Q: What does DFT-HSE06 give for GaSb in R3̄m (-2% uniaxial strain parallel to [0001])?
A: The computed band gap is 0.57 eV.
When unstrained GaSb (zincblende, F-43m) is measured, the band gap is 0.81 eV (4 K).

Task: estimate the optB88-vdW result for Al₃Ni₂ in Immm (biaxially strained by -2% in the (100) plane).
Answer: computed band gap 0.00 eV

Q: What does PBE0-1/3 give for MgSeO in P213?
A: The computed band gap is 3.89 eV.

Q: What does DFT-HSE06 give for CdZnTe₂ in Cm?
A: The computed band gap is 1.73 eV.

Task: estimate the DD-r²SCANH result for zinc-blende AlP (+1% uniaxial strain parallel to [110]).
Answer: computed band gap 2.45 eV
Experiment gives unstrained AlP (F-43m) a band gap of 2.45 eV (300 K, indirect).

Task: estimate the DFT-r2SCAN result for CaGaSiN in P4/nmm.
Answer: computed band gap 0.00 eV

Task: estimate the DFT-r2SCAN result for Pt5Pd in P2/m.
Answer: computed band gap 0.00 eV

Task: estimate the HISS result for Ga₃Al₂P₂Sb₃ in R3m.
Answer: computed band gap 1.27 eV

Task: estimate the HSEsol result for BaPd₂Pt₂Ag in Imm2.
Answer: computed band gap 0.00 eV

Task: estimate the DFT-HSE06 result for Ag₂SiSTe₂ in Cmc2₁.
Answer: computed band gap 1.28 eV

Task: estimate the DFT-HSE06 result for Ca₂MgTe₃ in Cmcm.
Answer: computed band gap 2.67 eV

Task: estimate the DD-RSH-CAM result for AlBN₂ in Pmn2₁ (biaxially strained by +1% in the (100) plane).
Answer: computed band gap 6.31 eV

Task: estimate the DFT-r2SCAN result for Cs2SnCl2I2 in I4/mmm (+1.6% biaxial strain in the (100) plane).
Answer: computed band gap 1.77 eV
Experimentally, unstrained Cs2SnCl2I2 (I4/mmm) has an optical gap of 2.62 eV (powder, diffuse reflectance).

Q: What does GW (G₀W₀@r²SCAN) give for MgCu₂GeSe₄ in I4̄2m?
A: The computed band gap is 0.79 eV.

Task: estimate the WC result for HfNb₂Ru₃N₆ in P312.
Answer: computed band gap 0.00 eV

Task: estimate the optB88-vdW result for Mg2YIr2 in I4/mmm (on the lattice of Mg2YFe2).
Answer: computed band gap 0.00 eV

Task: estimate the DFT-PBEsol result for OsPt₄ in I4/m.
Answer: computed band gap 0.00 eV

Q: What does DFT-HSE06 give for CsSrAs in P4/nmm?
A: The computed band gap is 1.64 eV.

Task: estimate the DFT-HSE06 result for AcScTeO₆ in P312.
Answer: computed band gap 4.79 eV

Task: estimate the DFT-HSE06 result for HfZr₂Pt₃Sn₃ in Amm2 (keeping the HfZr₂Pt₃Zn₃ lattice).
Answer: computed band gap 0.00 eV

Task: estimate the DFT-HSE06 result for MgZrN₂ in I4₁/amd.
Answer: computed band gap 1.61 eV

Task: estimate the DFT-HSE06 result for Ga7P2As2Sb3 in I-4m2.
Answer: computed band gap 0.84 eV

Q: What does DFT-HSE06 give for BeTe in F4̄3m ([110], [001] shear strain component = +1.12%)?
A: The computed band gap is 2.66 eV.
In experiments on unstrained BeTe (zinc blende, F-43m), the band gap is 2.8 eV (300 K, indirect, optical reflection).

Q: What does DFT-HSE06 give for Mg2GeO4 in Fd-3m (-3% uniaxial strain along [001])?
A: The computed band gap is 5.33 eV.
Experiment gives Mg2GeO4 (spinel, Fd-3m) an optical gap of 5.1 eV (film, spectroscopic ellipsometry).

Q: What does DFT-PBEsol give for SiGe in Imm2?
A: The computed band gap is 0.44 eV.
In the lab, Si0.5Ge0.5 (alloy, amorphous) shows an optical gap of 1.45 eV (film, hydrogenated a-Si,Ge:H, about 50 at.% Ge, glow discharge, Tauc plot).

Task: estimate the DFT-HSE06 result for Cu2PS4 in I-42m (+2.4% biaxial strain in the (001) plane).
Answer: computed band gap 0.00 eV

Q: What does DFT-HSE06 give for Y₂Ga₂AlAs₅ in R3m?
A: The computed band gap is 1.25 eV.

Q: What does DFT-HSE06 give for B₂AsP in P4̄m2?
A: The computed band gap is 1.79 eV.

Q: What does DFT-HSE06 give for Tl₃OCl in C2/m?
A: The computed band gap is 0.75 eV.

Task: estimate the HSE12s result for Zr₆IrPd in I4/mmm (keeping the Ti₆IrPd lattice).
Answer: computed band gap 0.00 eV

Task: estimate the DFT-HSE06 result for KRbAg₂ZrTe₄ in P2.
Answer: computed band gap 2.03 eV

Q: What does DFT-r2SCAN give for Ca₂SnO₄ in Pbam (biaxially strained by +1.5% in the (001) plane)?
A: The computed band gap is 3.46 eV.
Experimentally, unstrained Ca2SnO4 (Pbam) has a band gap of 5.05 eV.